First-principles data

Compound & Space group & Case & Theory & Remark & Result & lab value \\
\hline
AlOCl & P2/c & on the lattice of FeOCl & SCAN & - & electron effective mass 0.40 electron masses & - \\
ordered In0.25Al0.75 & P-6m2 & - & DFT-LDA & - & lowest optical phonon at the zone centre (negative if imaginary) 32.68 cm⁻¹ & - \\
AlCl3 (aluminium trichloride) & - & two-dimensional crystal, under an in-plane biaxial strain of +2% & r2SCAN meta-GGA & - & mean distance to the nearest neighbour 2.338 Å; height between the outermost atoms 2.635 Å; shortest distance from Cl to its first shell of neighbours 2.338 Å; longest distance from Cl to its first shell of neighbours 2.338 Å & - \\
Si4GeSn3 & P2 & - & r2SCAN meta-GGA & - & theoretical band gap 0.00 eV & - \\
ordered CdS0.5Se0.5 & P-4m2 & under biaxial strain of -3% in the (001) plane & PET-OMat-S (machine-learned potential) & - & energy relative to the unstrained cell 7.603 meV/atom; mean in-plane stress, positive in tension -1.482 GPa & - \\
intermetallic Fe4CoPt2Ni & Cm & under biaxial strain of -2.25% in the (001) plane & DFT (PBEsol) & - & longest distance from Co to its first shell of neighbours 2.638 Å; strain normal to the (001) plane 2.686 % & - \\
TiHI & P63/mmc & - & DFT (PBEsol) & without LO-TO splitting & highest zone-center phonon 2077 cm⁻¹ & - \\
molybdenum rhenium sulfide MoReS4 & P-6m2 & - & rev-vdW-DF2 & - & magnetic moment 0.06 μB per atom & - \\
w-indium mononitride & - & ε_[1-100] = -0.75%, uniaxial & DFT-LDA & without LO-TO splitting & highest zone-center phonon 584 cm⁻¹ & InN (F-43m): highest zone-centre phonon = 457 cm⁻¹ (film, Raman scattering) \\
WSiC2 & P3m1 & - & optB86b-vdW & - & volume 11.6 Å³ per atom & - \\
PbMgSeTe & P3m1 & P = 4.5 GPa & GW (G0W0 from PBE) & - & theoretical smallest direct gap 1.416 eV & - \\
intermetallic La2Co3 & Cmce & - & optB88-vdW & - & magnetic moment 0.32 μB per atom & - \\